First-principles data

At the r2SCAN+D3(BJ)-ATM level, bcc Ar (Im-3m) shows an energy relative to the fcc structure of 4.80 meV/atom.

According to r2SCAN, PdTa<sub>2</sub>O<sub>6</sub> (P4<sub>2</sub>/mnm) has a formation energy of -2.4 eV per atom.

At the RS-DDH level, Sr<sub>3</sub>Sc<sub>2</sub>O<sub>6</sub> (I4/mmm) (under +6.75% shear between [100] and [001]) shows a calculated smallest direct gap of 4.781 eV.

According to PET-OMat-S (machine-learned potential), SnGe<sub>7</sub> (P-4m2) has an elastic constant C44 of 44.78 GPa, a Poisson's ratio (Hill average) of 0.221, a Vickers hardness (empirical estimate) of 5.318 GPa, a longitudinal speed of sound in a polycrystal of 4.386 km/s, a transverse speed of sound in a polycrystal of 2.626 km/s and an elastic Debye temperature of 293.9 K.

According to r2SCAN+D3(BJ), Ga<sub>2</sub>As<sub>2</sub>Se<sub>3</sub>Te<sub>3</sub> (P2/m) has a bulk modulus of 36 GPa.

According to PET-OMat-S (machine-learned potential), ZrPt<sub>2</sub>Ni (I4/mmm) (remark: without LO-TO splitting) has a highest zone-center phonon of 193 cm⁻¹.

At the r2SCAN level, CoPt<sub>2</sub>In<sub>3</sub> (P-3m1) shows a calculated band gap of 0.0 eV.

According to PET-OMAD-S (machine-learned potential), Cs<sub>2</sub>NaZnF<sub>6</sub> (Fm-3m) ((111) in-plane biaxial strain of +1%, no out-of-plane cell relaxation) has an energy relative to the unstrained cell of 0.857 meV/atom and a mean in-plane stress, positive in tension of 0.844 GPa.

At the r2SCAN level, MgTaCu<sub>4</sub> (F-43m) (+0.75% isotropic strain within the (001) plane) shows a density of 9.301 g/cm³, a mean distance to the nearest neighbour of 2.567 Å, a shortest distance from Ta to its first shell of neighbours of 2.840 Å, a longest distance from Ta to its first shell of neighbours of 2.987 Å and a strain normal to the (001) plane of -0.759 %.

Experiment gives unstrained In2Si2O7 (C2/m) a volume of 11.89 Å³/atom (300 K, diffraction). At the MACE-MPA-0 (machine-learned potential) level, thortveitite-type In<sub>2</sub>Si<sub>2</sub>O<sub>7</sub> (-3% isotropic strain within the (010) plane) shows a volume of 12 Å³ per atom.

According to PBEsol, ZrRuOsAl (F-43m) has a density of 11.16 g/cm³, a mean distance to the nearest neighbour of 2.705 Å, a lattice constant a of 6.247 Å and a mean distance from the Os site to its 8 nearest neighbours of 2.705 Å.

According to PBEsol, Cs4Rb2SbP (P-6m2) has a volume of 46 Å³ per atom.

At the OFR2 level, Pb<sub>3</sub>Cd<sub>3</sub>S<sub>2</sub>Se<sub>4</sub> (P-3m1) shows a formation energy of -0.6 eV per atom.

According to mBEEF, MnPd<sub>7</sub> (I4/mmm) (remark: doubtful) has a density of states within about 0.4 eV of the Fermi level of 1.076 states/eV per atom.

At the HSE06+D3(BJ) level, C<sub>7</sub>H<sub>9</sub>NO<sub>2</sub>Se (P1) (remark: doubtful) shows a hole mass (harmonic mean over directions) of 3.140 m_e.

At the PBEsol level, Sr4N2HCl (R-3m) shows a volume of 21 Å³ per atom.

According to rVV10, LiVBr<sub>4</sub> (P2/m) (spin-parallel state) has a magnetic moment of 0.3 μB per atom.

At the r2SCAN level, Ni<sub>3</sub>Te<sub>4</sub> (R-3m) (pressurized to 15 GPa) shows a change in volume of -13.87 %.

According to PBEsol, MgAl<sub>2</sub>Ga (I-4m2) has a volume of 17 Å³ per atom.

Experimentally, Ca2MgWO6 (P21/c) has a volume of 11.60 Å³/atom (293 K, diffraction). According to PBEsol, Ca2MgWO6 (P21/c) has a volume of 12 Å³ per atom.

According to SevenNet-l3i5 (machine-learned potential), Ir<sub>8</sub>Ni (I4/mmm) has a bulk modulus of 329 GPa.

According to HSE06, Nb2IrCo (R-3m) (remark: doubtful: the cell isn't fully relaxed) has a volume of 16 Å³ per atom.

In experiments on unstrained LiIO3 (P63), the optical gap is 4.0 eV (single crystal, approximate one-photon absorption edge). At the HSE06@PBE level, LiIO3 (P63) (+2% uniaxial strain along [0001], other dimensions held) shows a calculated band gap of 4.7 eV.

At the rVV10 level, Ga2AlTe4 (Aem2) (remark: doubtful: it includes the strain energy of another functional's geometry) shows a formation energy of -0.3 eV per atom.